formula, space group, functional, remark, result, experiment
scandium molybdenum nitride Sc3MoN4, I-43m, HSEsol, -, calculated minimum direct band gap 1.57 eV; density 5.64 g/cm^3, -
barium gallium aluminum oxide BaGaAlO4, C2, HSE06 hybrid DFT, -, calculated minimum direct band gap 5.36 eV; density 4.59 g/cm^3; energy above the convex hull of competing phases 10 meV atom⁻¹, -
lutetium monosilicate (Lu2SiO5), P21/c, HSE06 hybrid DFT, -, calculated minimum direct band gap 6.67 eV; calculated band gap with SOC 6.34 eV, Lu2SiO5 (C2/c): optical gap 6.6 eV (8 K)
stannic sulfide (SnS2), Fd-3m, HSE06 hybrid DFT, -, calculated minimum direct band gap 2.20 eV, SnS2 (P-3m1): smallest direct gap 2.88 eV (optical measurement)
strontium hafnium oxide (SrHfO3), Pnma, HSE06 hybrid DFT, -, calculated minimum direct band gap 5.86 eV; density 7.64 g/cm^3; energy above the convex hull of competing phases -46 meV atom⁻¹, "density 7.6 g/cm³ (orthorhombic perovskite); SrHfO3 (Pnma): band gap 6.1 eV (film, spectroscopic ellipsometry)"
MgTe, F-43m, HSE06 hybrid DFT, -, calculated minimum direct band gap 3.28 eV, band gap 3.5 eV (quoted in the Experimental column of Table 1)
hafnium zirconium nitride Hf2ZrN4, C2/m, HSE06 hybrid DFT, -, calculated minimum direct band gap 1.86 eV, -
orthorhombic lanthanum yttriate, Pnma, HSE06 hybrid DFT, -, calculated minimum direct band gap 6.34 eV, -
Cs2TaCl4F2, C2/m, HSE06 hybrid DFT, -, calculated minimum direct band gap 2.49 eV, -
tristrontium uranate (Sr3UO6), P21/c, HSE06 hybrid DFT, -, calculated minimum direct band gap 4.17 eV, -
orthorhombic perovskite samarium scandium oxide, -, PBE0, 4f levels left out, calculated minimum direct band gap 7.02 eV; calculated band gap with SOC 7.00 eV, "SmScO3 (Pnma): optical gap 5.55 eV (from extrapolating the direct absorption edge, at an unstated temperature, by spectroscopic ellipsometry, on a film), band gap 5.55 eV (film, ellipsometry)"
zirconium vanadium oxide ZrVO4, P2/c, HSE06 hybrid DFT, -, calculated minimum direct band gap 3.02 eV, -
Sr2CuGaO3S, P4/nmm, HSE06 hybrid DFT, -, calculated minimum direct band gap 2.05 eV; density 5.49 g/cm^3; energy above the convex hull of competing phases 18 meV atom⁻¹, "band gap 2.43 eV (powder, diffuse reflectance)"
lithium nickel niobium oxide LiNiNbO4, P4122, HSE06 hybrid DFT, -, calculated minimum direct band gap 4.76 eV; density 4.80 g/cm^3; energy above the convex hull of competing phases 23 meV atom⁻¹, -
Sb2Si3O9, P63/m, HSE06+D3, -, calculated minimum direct band gap 5.79 eV; density 4.21 g/cm^3; energy above the convex hull of competing phases -6 meV atom⁻¹, -
strontium protactinium oxide SrPa2O6, P-3m1, HSE06 hybrid DFT, -, calculated minimum direct band gap 4.91 eV, -
MgGa2GeN4, I-42m, HSE06 hybrid DFT, -, calculated minimum direct band gap 3.45 eV; calculated band gap with SOC 3.44 eV; density 5.27 g/cm^3; energy above the convex hull of competing phases 26 meV atom⁻¹, -
CdGaAsS, Pca21, HSE06+D3, -, calculated minimum direct band gap 1.83 eV; density 5.19 g/cm^3; energy above the convex hull of competing phases 21 meV atom⁻¹, -
LiScTeSe, P3m1, r2SCAN meta-GGA, -, calculated minimum direct band gap 1.72 eV, -
barium bismuth oxide Ba5Bi3O, I4/mcm, HSE06 hybrid DFT, -, calculated minimum direct band gap 0.44 eV; density 6.28 g/cm^3; energy above the convex hull of competing phases 6 meV atom⁻¹, -
Rb3TbI6, C2, HSE06 hybrid DFT, 4f levels left out, calculated minimum direct band gap 4.63 eV, -
GaTaO4, C2/m, r2SCAN meta-GGA, -, calculated minimum direct band gap 4.98 eV, -
ZrGeO3, R-3, r²SCAN+U+rVV10, -, calculated minimum direct band gap 2.93 eV, -
Ca2PF, I41/amd, HSE06 hybrid DFT, -, calculated minimum direct band gap 1.91 eV, -
SrAl2Sb2O7, R32, HSE06 hybrid DFT, -, calculated minimum direct band gap 4.67 eV; calculated band gap with SOC 4.31 eV, -
AgCu2PS4, Pmn21, HSE06 hybrid DFT, -, calculated minimum direct band gap 2.62 eV, -
Sc2GeTe4, C2/m, HSE06 hybrid DFT, -, calculated minimum direct band gap 1.24 eV, -
zinc diselenide (ZnSe2), P-421m, HSE06 hybrid DFT, -, calculated minimum direct band gap 2.43 eV; calculated band gap with SOC 1.84 eV, -
orthorhombic perovskite CaVO3, -, HSE06 hybrid DFT, -, calculated minimum direct band gap 2.03 eV, -
NiC2O4, P21/c, r²SCAN+U, -, calculated minimum direct band gap 3.95 eV, -
Cu2MgSiTe4, I-42m, HSE06 hybrid DFT, -, calculated minimum direct band gap 1.67 eV; calculated band gap with SOC 1.43 eV; density 5.11 g/cm^3; energy above the convex hull of competing phases -2 meV atom⁻¹, -
NaLu2F7, Cmm2, HSE06 hybrid DFT, -, calculated minimum direct band gap 8.52 eV, -